Computed values

Task: estimate the MS-PBEl result for trigonal Mg2Lu3In (No. 164).
Answer: volume 25.1 Å³/atom

Q: What does HSE06 give for hexagonal Rh3Al (No. 194)?
A: The volume is 13.5 Å³/atom.

Q: What does PBEsol give for cubic Sc3AlN4 (No. 221) (+3% isotropic strain within the (001) plane)?
A: The volume is 11.0 Å³/atom.

Q: What does OFR2 give for tetragonal Li6S2Se (No. 139)?
A: The volume is 15.7 Å³/atom.

Q: What does PBEsol give for tetragonal Li2ClI (No. 122) (+1.5% isotropic strain within the (001) plane)?
A: The volume is 25.6 Å³/atom.

In the lab, BaZnO2 (P3121) at ambient pressure shows a volume of 17.00 Å³/atom (diffraction).
Task: estimate the HSE06 result for orthorhombic barium zincate (BaZnO2) (No. 63) (at a pressure of 8 GPa).
Answer: volume 14.5 Å³/atom

Q: What does HISS give for InGaTlSb3 (Cc) (remark: doubtful: the result may have an error that comes from the set-up or the analysis)?
A: The volume is 32.4 Å³/atom.

Task: estimate the SOGGA11 result for AlInN2 (P-4m2) (+1% uniaxial strain along [100]).
Answer: volume 12.8 Å³/atom

Q: What does HSE06 give for CaPtCu4 (P-6m2)?
A: The volume is 15.9 Å³/atom.

Q: What does HSE12s give for tetragonal FeCd2Ag (No. 123) (remark: doubtful)?
A: The volume is 18.8 Å³/atom.

In experiments on MnGeAl (P4/nmm), the volume is 15.15 Å³/atom (diffraction).
Q: What does HSE12 give for Cu2Sb-type MnGeAl?
A: The volume is 14.5 Å³/atom.

Task: estimate the HSE06 result for orthorhombic MgZn3S3Se (No. 38).
Answer: volume 21.4 Å³/atom

Q: What does LDA give for rhombohedral B2PBi (No. 160)?
A: The volume is 15.2 Å³/atom.

Task: estimate the PET-OMat-S+D3(BJ) (machine-learned potential) result for monoclinic AlSe2 (No. 12).
Answer: volume 22.1 Å³/atom

Task: estimate the r2SCAN result for rhombohedral MgZnTe2 (No. 160) (-0.75% isotropic strain within the (0001) plane).
Answer: volume 30.8 Å³/atom

Q: What does WC give for cubic Mg3ZnO4 (No. 215) (at a pressure of 16 GPa)?
A: The volume is 10.9 Å³/atom.

Q: What does SevenNet-0 (machine-learned potential) give for cubic W6AlSi (No. 200)?
A: The volume is 15.4 Å³/atom.

Task: estimate the r2SCAN result for orthorhombic Cd2Ag3 (No. 71) (-1.5% uniaxial deformation along [001]).
Answer: volume 18.3 Å³/atom

Q: What does r2SCAN give for orthorhombic Zr2TaIr (No. 65)?
A: The volume is 19.0 Å³/atom.

Q: What does r2SCAN give for CaC2N2Se2 (C2/c) (+2.4% uniaxial strain along [010])?
A: The volume is 19.0 Å³/atom.

Q: What does PET-OMat-S (machine-learned potential) give for Ta4CuGa (I422)?
A: The volume is 16.6 Å³/atom.

Q: What does r2SCAN give for monoclinic Ba2SrIn2As4 (No. 12)?
A: The volume is 30.4 Å³/atom.

Task: estimate the r2SCAN result for rhombohedral In4Al3As2Sb5 (No. 160) (+2% uniaxial deformation along [0001]).
Answer: volume 31.1 Å³/atom

Q: What does r2SCAN give for tetragonal CsNaOsO4 (No. 82)?
A: The volume is 23.4 Å³/atom.